[N12] Cd1 Mg3 S3 Te1 [R3m]: mean atomic volume = 24.9 Å³ per atom
[r2SCAN+rVV10] Mo1 Nb1 Se8 Ti2 [Cm]: mean atomic volume = 21.9 Å³ per atom
[GFN1-xTB (tight binding)] tungsten diselenide [P-6m2], pressurized to 8 GPa: mean atomic volume = 18.6 Å³ per atom; vs measured: WSe2 (P63/mmc) at ambient pressure: volume = 20.15 Å³/atom (diffraction)
[HSE06 hybrid DFT] Cd2 Mg6 S5 Te3 [P3m1]: mean atomic volume = 27.0 Å³ per atom
[PET-OMat-S (machine-learned potential)] Mn4 S1 Se2 Te1 [I-42m] (remark: not the ground state): mean atomic volume = 26.4 Å³ per atom
[GGA-PBEsol] Ni2 Pt1 Zr5 [P-4m2]: mean atomic volume = 17.7 Å³ per atom
[r2SCAN meta-GGA] Cu6SiGe [Pmm2], -1% uniaxial strain along [100]: mean atomic volume = 12.0 Å³ per atom
[r2SCAN meta-GGA] Ge1 Pt4 Si2 Sn1 Zr4 [Pm], +1.2% [001] uniaxial strain: mean atomic volume = 19.9 Å³ per atom
[SevenNet-l3i5+D3(BJ) (machine-learned potential)] SiSe2 [Ibam], -1.5% uniaxial strain along [100]: mean atomic volume = 26.3 Å³ per atom; vs measured: unstrained SiSe2 (Ibam): volume = 28.25 Å³/atom (diffraction)
[SevenNet-0 (machine-learned potential)] Fe1 Ni2 Pt12 [I4/m]: mean atomic volume = 14.8 Å³ per atom
[r2SCAN meta-GGA] Ge1 La1 N1 Pt1 [P4/nmm]: mean atomic volume = 17.6 Å³ per atom
[r2SCAN meta-GGA] Ag3Rh3Ni6Al4 [Cm]: mean atomic volume = 13.0 Å³ per atom
[DFT-LDA] C6H2F4 [P21/c], at 8 GPa: mean atomic volume = 7.9 Å³ per atom; vs measured: C6H2F4 (P21/c) at ambient pressure: volume = 11.81 Å³/atom (173 K, diffraction)
[HSE06 hybrid DFT] calcium squarate [I4_1/amd], +0.8% [100] uniaxial strain: mean atomic volume = 13.8 Å³ per atom
[PET-OMat-S (machine-learned potential)] Bi8 Co1 Rh2 Zn1 [I4/mmm]: mean atomic volume = 26.0 Å³ per atom
[r2SCAN meta-GGA] Al1 B1 N2 [P3m1]: mean atomic volume = 8.2 Å³ per atom